Mn₂AlNbS₆ (R3) (in the Cd₂AlNbS₆ lattice) was studied in PBEsol, where its net magnetic moment μ equals 1.00 μB per atom.

Within PBEsol, HfTiSi2 (P21/m) is found to have a N(E_F) of 0.238 states/eV per atom.

Cr2OSI2 (Pmm2) (at 1 GPa) was studied in r2SCAN+rVV10, where its atomic volume equals 22.5 Å³ per atom.

Within PBE, Ga₂Al₂N₃As (P3m1) (in the Ga₂Al₂N₃P lattice) is found to have a D(E) averaged from about 0.2 eV below to about 0.2 eV above E_F of 0.133 states/eV per atom.

Hg₄Se₃Te (P3m1) was studied in Stillinger-Weber (force field), where its lowest zone-center optical phonon frequency (negative if imaginary) equals 28.81 cm^-1.

Na₂CoMnO₄ (P-3m1) was studied in PBE (remark: doubtful), where its net magnetic moment μ equals 0.36 μB per atom.

GeSc₂TiO₆ (R3) (biaxially strained by +2% in the (0001) plane) was studied in LDA, where its atomic volume equals 11.5 Å³ per atom.

Within r2SCAN+D4, a sheet of Sb₂S₃ (biaxial in-plane strain ε = -1%) is found to have a CBM depth below vacuum of 4.65 eV.

Within PBE, sphalerite (ZnS) is found to have an energy per atom referenced to form 1 in space group R3m of -0.94 meV atom⁻¹.

Hf₂ZrNbN₄ (Pmm2) was studied in r2SCAN (remark: doubtful: it includes the strain energy of another functional's geometry), where its heat of formation equals -1.80 eV atom⁻¹.

wurtzite SiC (biaxially strained by -1% in the (11-20) plane) was studied in GFN1-xTB (tight binding), where its atomic volume equals 11.2 Å³ per atom. When unstrained SiC (P63mc) is measured, the volume is 10.34 Å³/atom (diffraction).

Ti₃Ir₃GeSi₂ (P-6) was studied in PBEsol, where its unit-cell edge length a equals 6.329 Å, its cell parameter along the c axis equals 3.758 Å, its D_calc equals 10.81 g/cm^3, its average nearest-neighbor distance ⟨d_NN⟩ equals 2.486 Å, its distance from silicon to the closest atom in its first coordination shell equals 2.388 Å and its maximum first-shell Si–neighbour separation r_max equals 2.666 Å.

Ga2Al2Se3S (P3m1) (at 6 GPa) was studied in PBE+D3(BJ), where its calculated minimum direct band gap equals 1.874 eV.

CsCaBr₃ (P6₃/mmc) was studied in LDA (VWN), where its calculated minimum direct band gap equals 3.847 eV.

ZrNF (F-43m) was studied in HSE06, where its calculated bandgap energy equals 4.62 eV.

wurtzite AlN (P6₃mc) was studied in PBE, where its heat of formation equals -1.45 eV atom⁻¹. Measurements on it find a formation enthalpy of -75.6 kcal/mol (single crystal, 298.15 K, oxygen combustion calorimetry).

CdI2-type MnI₂ was studied in LDA (remark: not the ground state), where its atomic volume equals 31.1 Å³ per atom.

TaNbW2 (P2/m) (+2% biaxial strain in the (001) plane) was studied in PBEsol, where its unit-cell edge length a equals 2.842 Å, its unit cell dimension b equals 4.613 Å, its cell parameter along the c axis equals 5.213 Å, its D_calc equals 15.85 g/cm^3, its average nearest-neighbor distance ⟨d_NN⟩ equals 2.730 Å and its distance from tungsten to the closest atom in its first coordination shell equals 2.726 Å.

Within PBE+D3(BJ), HfMoS₄ (P2/m) is found to have an atomic volume of 18.7 Å³ per atom.

Within AM05, a sheet of PtPdSe₂S₂ (biaxial in-plane strain ε = +0.8%) is found to have an average electron effective mass of 0.61 mₑ.

L10 PtZn was studied in PET-OMAD-S (machine-learned potential), where its bulk modulus K equals 187 GPa.

tetragonal HfO₂ (4 GPa) was studied in LDA, where its calculated bandgap energy equals 4.43 eV. Experimentally, HfO2 (phase not stated) at ambient pressure has a band gap of 5.8 eV (approximate).

Within PBE, high quartz (SiO₂) (biaxially strained by -0.8% in the (0001) plane) is found to have an average electron effective mass of 0.53 mₑ. Measurements on SiO2 (amorphous) find an electron mass of 0.5 m_e (film, tunnelling effective mass, thermally grown thin oxide, Fowler-Nordheim tunnelling).

Hg5Se2Te3 (C2) (+1.5% biaxial strain in the (001) plane) was studied in LDA, where its strain energy E_s equals 1.941 meV atom⁻¹ and its average of the two in-plane principal stresses (tension taken as positive) equals 0.725 GPa.